Computed values

formula  space group  lab value  functional  remark  result
SiAsH  P3m1  -  r2SCAN  -  theoretical least direct gap 3.28 eV
NaAcS2  R-3m  -  HSE06  -  theoretical least direct gap 4.04 eV; theoretical band gap with spin-orbit coupling 3.68 eV; density 4.76 g/cm³; energy above competing phases 7 meV/atom
Li3AuS2  Ibam  -  HSE06+D3  -  theoretical least direct gap 2.47 eV; density 4.96 g/cm³; energy above competing phases -7 meV/atom
NaHSe  P21/m  -  HSE06  -  theoretical least direct gap 3.57 eV
Ba2CdAs2  Cmc21  -  r2SCANh  -  theoretical least direct gap 1.18 eV; density 5.44 g/cm³
Tm2O2(CN2)  P-3m1  -  r2SCAN  4f levels left out  theoretical least direct gap 4.44 eV
NaYBeS3  Cmcm  -  HSE06  -  theoretical least direct gap 3.57 eV; density 2.83 g/cm³; energy above competing phases 100 meV/atom
FeTiO3  P-1  -  r2SCAN+U  -  theoretical least direct gap 2.00 eV
CsInSn2Br6  Pmc21  -  HSE06  -  theoretical least direct gap 1.91 eV
NaScF4  P3  -  r2SCAN  -  theoretical least direct gap 6.81 eV
VO  P3m1  -  r2SCAN+U  -  theoretical least direct gap 1.89 eV
Ba2SrTe4  C2/m  -  HSE06  -  theoretical least direct gap 1.58 eV
Sb2O(SO4)2  C2  -  r2SCAN+rVV10  -  theoretical least direct gap 3.97 eV
Mn2ScTaO6  R3  -  HSE06  -  theoretical least direct gap 4.22 eV
Tl2HfSe3  P21/m  -  HSE06  -  theoretical least direct gap 1.10 eV
HgIn2S4  Fd-3m  smallest direct gap 1.75 eV (optical reflection)  HSE06  -  theoretical least direct gap 1.70 eV
TiOSe  Pmmn  -  PBE  -  theoretical least direct gap 0.75 eV
K3LiGeO4  C2  -  PBE  -  theoretical least direct gap 3.23 eV
SrMg3TiN4  Cm  -  HSE06  -  theoretical least direct gap 3.52 eV
Lu2CoRhO6  P21/c  -  r2SCAN+U  -  theoretical least direct gap 1.31 eV
NaSi2N3  Cmc21  -  r2SCAN  -  theoretical least direct gap 5.00 eV
CsRu2O5(OH)  Cc  -  r2SCAN  -  theoretical least direct gap 0.39 eV
G-La2Si2O7  P21/c  -  r2SCAN  -  theoretical least direct gap 5.54 eV
LiOsMoO6  P1  -  r2SCAN  -  theoretical least direct gap 0.50 eV
Cs4Mg3F10  I4/mmm  -  HSE06  -  theoretical least direct gap 8.74 eV
Hg2Cd3S4Cl2  Cm  -  r2SCAN+rVV10  -  theoretical least direct gap 1.17 eV
LuSCl  P21/c  -  HSE06  -  theoretical least direct gap 3.90 eV
NaLiSnTe2  P4/nmm  -  HSE06  -  theoretical least direct gap 1.02 eV
CsMgBi  P63/mmc  -  r2SCAN+rVV10  -  theoretical least direct gap 0.61 eV
Ba2BeAs2  Pnnm  -  HSE06  -  theoretical least direct gap 1.36 eV
SiH2S3  Cmc21  -  r2SCANh  -  theoretical least direct gap 4.32 eV; density 1.80 g/cm³; energy above competing phases 20 meV/atom
CsCuNpS3  Cmcm  -  r2SCAN  -  theoretical least direct gap 0.93 eV